Computed values

Tl2Mn3O7 (space group P-1) by r²SCAN => largest spin moment on one atom 2.940 μB
Ni₃TeO₆ (trinickel tellurate) (space group R3), spins alternating (10-10) planes by HSE => largest spin moment on one atom 1.735 μB; vs measured: Ni3TeO6 (R3): ordered moment 2.03 μB (for Ni, neutron powder diffraction)
GdYBr₆, nanosheet, +1% biaxial strain in its plane by HSE => largest spin moment on one atom 6.864 μB
YMn₂NbO₆ (space group P2₁/c) by r²SCAN => largest spin moment on one atom 4.500 μB
Ba3Cr2MnO9 (space group C2) by PBE+U => largest spin moment on one atom 3.050 μB
MnP-type FeAs (space group Pnma), at 5 GPa by GGA-PBE => largest spin moment on one atom 1.013 μB; vs measured: FeAs (MnP type, Pnma) at ambient pressure: ordered moment 0.51 μB (for Fe, double helix)
FeOF (space group Pmn21), -3.6% biaxial strain in the (001) plane, other dimensions held by r²SCAN => largest spin moment on one atom 3.928 μB, mean in-plane stress, positive in tension -13.49 GPa; vs measured: unstrained FeOF (tetragonal, P42/mnm): ordered moment 4.8 μB (for Fe, neutron diffraction)
lambda-manganese(IV) oxide by r²SCAN => largest spin moment on one atom 2.929 μB; vs measured: MnO2 (rutile, P42/mnm): ordered moment 2.34 μB (for Mn, neutron scattering)
Mg₂LaMnAl₂ (space group Cmcm) by GGA-PBE => largest spin moment on one atom 3.410 μB
Li2MnF5 (space group C2/c), +1% uniaxial strain along [010] by TPSS (remark: not the ground state) => largest spin moment on one atom 3.195 μB
HfCu₃O₄ (space group P2/m), at 1.5 GPa by HSE => largest spin moment on one atom 0.731 μB
double perovskite lanthanum cobalt manganese oxide (space group P2₁/c) by r²SCAN => largest spin moment on one atom 3.050 μB
Ca₂ReCrO₆ (space group Fm3̄m) by PBE+U => largest spin moment on one atom 2.710 μB
Sr₂NiTeO₆ (space group I4/m) by WC (remark: not the ground state) => largest spin moment on one atom 1.567 μB
ordered CrI₀.₅Br₂.₅, nanosheet, +2% biaxial strain in its plane by GGA-PBE => largest spin moment on one atom 2.759 μB
MnGaF₅ (space group Cmcm) by r²SCAN => largest spin moment on one atom 4.640 μB